Calculated properties

compound & symmetry & case & theory & remark & result & measured \\
\hline
CuO6TaV & P1 & - & DFT-HSE06 & not the ground state & theoretical band gap 2.95 eV & - \\
Ag2Cl6Ti & R-3 & - & HSE06+D3(BJ) & - & volume 22.2 Å³ per atom & - \\
Al2Co3Ga2Mn & P4mm & - & DFT-PBEsol & - & formation energy -0.42 eV per atom & - \\
Al3As2CuS2 & P-4m2 & - & DFT (LDA) & - & volume 19.9 Å³ per atom & - \\
C18H12N2O2 & P-1 & - & HISS & - & theoretical smallest direct gap 1.996 eV & C18H12N2O2 (P-1): optical gap = 2.1 eV (film, UV-Vis absorption onset) \\
AlBa2Zn & Imm2 & - & optB88-vdW & - & formation energy -0.26 eV per atom & - \\
AuCu4Ru & Pmmm & - & PBEsol+DMFT & - & largest lasting moment of a d shell in the paramagnet 0.369 μB; largest instantaneous moment of a d shell 1.547 μB; mass enhancement of the quasiparticles 1.230 & - \\
C5H8F4N2O & C2/c & - & TASK & doubtful & mean electron effective mass 3.98 electron masses & - \\
GaAsAl4N2P4 & Cm & - & PET-OMAD-S (machine-learned potential) & without LO-TO splitting & highest zone-center phonon frequency 790 cm⁻¹ & - \\
CaC2-II & C2/c & - & DFT-HSE06 & - & theoretical band gap 3.27 eV & - \\
ordered AlAs0.8Sb0.2 & I-4 & +1.5% [001] uniaxial strain & DFT-PBEsol & - & mean electron effective mass 0.32 electron masses & - \\
C6Cl6 & P21/c & - & rVV10 & - & mean electron effective mass 0.73 electron masses & - \\
Ga2SSeTe & Cc & shear strain of +4.5% between the [010] and [001] directions & DFT-PBEsol & - & theoretical band gap 1.61 eV & - \\
Cd4SeSnTe4 & I4/mmm & - & PET-MAD-S 1.6 (machine-learned potential) & - & bulk modulus 50 GPa & - \\
C16H22N2O4S & P1 & 4 GPa & HSE06+D3(BJ) & - & mean electron effective mass 0.72 electron masses & - \\
chalcopyrite AgAlSe2 & I-42d & -1% biaxial strain in the (001) plane & r2SCAN+D4 & - & theoretical band gap 1.78 eV & unstrained AgAlSe2 (I-42d): band gap = 2.7 eV (powder, diffuse reflectance) \\